Task: estimate the DD-r²SCANH+SOC result for a Ge dopant on a Si site in Ga2SiTe [I-42d, No. 122] (1 in 8).
Answer: calculated widest gap near the Fermi level 1.246 eV and calculated gap between filled and empty levels 1.246 eV

Q: What does hybrid DFT (HSE06) give for a Pd dopant on a Zn site in wurtzite zinc oxide (1 in 18) (remark: doubtful)?
A: The calculated widest gap near the Fermi level is 1.016 eV.
Experimentally, undoped ZnO (wurtzite, P63mc) has a band gap of 3.2 eV.

Task: estimate the r²SCAN+D3(BJ)-ATM result for a Nb dopant on a Sn site in Sr2SnO4 (strontium orthostannate) [Cmce, No. 64] (1 in 4).
Answer: calculated widest gap near the Fermi level 3.558 eV and calculated gap between filled and empty levels 0.394 eV
Experiment gives undoped Sr2SnO4 (Cmce) an optical gap of 4.6 eV (roughly, at an unstated temperature, by optical absorption).

Task: estimate the PBE0 result for epsilon-FeSi [P213].
Answer: calculated widest gap near the Fermi level 2.262 eV and calculated gap between filled and empty levels 2.262 eV
As measured, it has a band gap of 0.06 eV (B20, approximate value).

Task: estimate the PBEsol+D3 result for a Hg dopant on a Cd site in ordered Mg0.75Cd0.25S [P-43m, No. 215] (1 in 8).
Answer: calculated widest gap near the Fermi level 2.581 eV and calculated gap between filled and empty levels 2.581 eV

Q: What does RS-DDH give for ScLa3O6 [Cmc21, No. 36]?
A: The calculated widest gap near the Fermi level is 6.148 eV and the calculated gap between filled and empty levels is 6.148 eV.

Q: What does hybrid DFT (HSE06) give for a neutral Cs vacancy in CsPS3 [Immm] (40-atom cell) (remark: doubtful: the k-mesh, or the interpolation on it, may be too coarse)?
A: The calculated widest gap near the Fermi level is 2.962 eV.

Task: estimate the hybrid DFT (HSE06) result for a neutral Na vacancy (site 2 of 2) in SnMnNa2Se4 [I-4, No. 82] (32-atom cell).
Answer: calculated widest gap near the Fermi level 2.105 eV, calculated gap between filled and empty levels 0.000 eV, net spin moment of the cell 1 μB and largest spin moment on one atom 4.454 μB